Simulation summary

| Compound | Symmetry | Case | experiment | Theory | Remark | Result |
|---|---|---|---|---|---|---|
| SiGe | P-6m2, no. 187 | [0001], [11-20] shear strain component = +1.2% | Si0.5Ge0.5 (diamond-type random alloy, Fd-3m): highest zone-centre phonon = 490 cm⁻¹ (film, 300 K, Raman scattering) | DFT-PBEsol | without LO-TO splitting | top zone-centre optical mode 461 cm^-1 |
| K4Cu4Se3S | Imm2 | - | - | DFT-HSE06 | - | atomic volume 24.0 Å³/atom |
| InAuLaCa | F-43m, no. 216 | - | - | vdW-DF-cx | - | E_f -0.64 eV atom⁻¹ |
| PbCs₂Cl₄Br₂ | I4/mmm, no. 139 | - | - | DFT (LDA) | - | electron band mass 0.24 mₑ |